DFT results

formula, space group, system, method, remark, result, measured
Nb3B4, "Immm, No. 71", -1% equibiaxial strain in (100), LDA, -, calculated band gap 0.00 eV, "unstrained Nb3B4 (Immm): band gap 0 eV (metallic, no gap)"
CaZn5Se2Te4, "P3m1, No. 156", -, PBEsol0, -, calculated smallest direct gap 2.154 eV, -
Ta2WAl, "P4/mmm, No. 123", -, optPBE-vdW, -, volume 17.1 Å³ per atom, -
ordered TiWS0.5Se3.5, "P3m1, No. 156", -, GFN1-xTB (tight binding), doubtful: it relaxed to a cell whose proportions differ from the given one's by over 8%, density of states within about 0.4 eV of the Fermi level 0.580 states/eV per atom, -
C20H17N3O3, "P1, No. 1", at 2 GPa, HSE06+D3, doubtful, mean electron effective mass 4.05 electron masses, -
CoCuP, F-43m, on the lattice of CoCuAs, HSE06, -, density of states within about 0.2 eV of the Fermi level 0.355 states/eV per atom; spin polarisation near the Fermi level -8.78 %; largest spin moment on one atom 1.867 μB, -
ordered Mg0.5Cd0.5S, "P4/mmm, No. 123", -, r²SCAN, -, volume 19.1 Å³ per atom, -
V2Pt2S6TeSe, P1, spins ferromagnetic, rVV10, -, calculated band gap 0.00 eV, -
PdIn, Pm-3m, +3.6% biaxial strain in the (110) plane, LDA, -, "density of states within about 0.2 eV of the Fermi level 0.377 states/eV per atom; energy relative to the unstrained cell 23.04 meV/atom; mean in-plane stress, positive in tension 5.420 GPa", -
Na2MnSnSe4, "I-4, No. 82", -, TASK, -, onset of strong absorption (10 per μm) 3.393 eV; reflectance at 589 nm 17.58 %; refractive index at 589 nm 2.444; extinction coefficient at 589 nm 0.029; refractive index at 193 nm 2.041; extinction coefficient at 193 nm 1.176, -
CuBi, Pmma, -2% biaxial strain in the (001) plane, r2SCAN+D3(BJ), -, volume 20.9 Å³ per atom, -
Ba4Co, "Pm-3m, No. 221", -, MACE-MPA-0 (machine-learned potential), -, longitudinal speed of sound in a polycrystal 2.377 km/s; transverse speed of sound in a polycrystal 1.245 km/s; elastic Debye temperature 112.0 K, -
CF-type CaAl2O4, -, +3% equibiaxial strain in (001), GGA-PBEsol, -, volume 9.8 Å³ per atom, unstrained CaAl2O4 (P21/c): volume 12.73 Å³/atom (diffraction)
CaLa3Ni2Si2, "P1, No. 1", -, HSE06, -, density of states within about 0.4 eV of the Fermi level 0.546 states/eV per atom, -
MnAl2, "P4/mmm, No. 123", -, GGA-PBEsol, -, volume 15.6 Å³ per atom, -
Pt4B, "R-3m, No. 166", -, r²SCAN, -, formation energy -0.16 eV per atom, -
Al2GeSe, "I-42d, No. 122", at 4 GPa, GW (G₀W₀@PBEsol), -, calculated band gap 1.70 eV, -
C10H6Tl2F4N4, "C2/m, No. 12", at 2 GPa, r2SCAN+D3(BJ), -, longest distance from N to its first shell of neighbours 1.357 Å; change in volume -10.17 %, -
UPt4Au, "F-43m, No. 216", -, PET-OMat-S (machine-learned potential), -, lowest optical phonon at the zone centre (negative if imaginary) 30.86 cm⁻¹, -
TiSiGe, "Fdd2, No. 43", uniaxial [100] strain of +1%, GGA-PBEsol, -, calculated band gap 0.00 eV, -
ordered PbS0.375Se0.5Te0.125, "P4/mmm, No. 123", -, r²SCAN, -, volume 29.2 Å³ per atom, -
Ta8Ge, I4/mmm, -, r2SCAN+rVV10, -, volume 17.6 Å³ per atom, -
PtTa2Te6, "P-1, No. 2", -, HSE06+D3(BJ), -, calculated band gap 0.00 eV, -
Li8ZrSnO8, "Amm2, No. 38", -, r²SCAN, -, mean electron effective mass 0.72 electron masses, -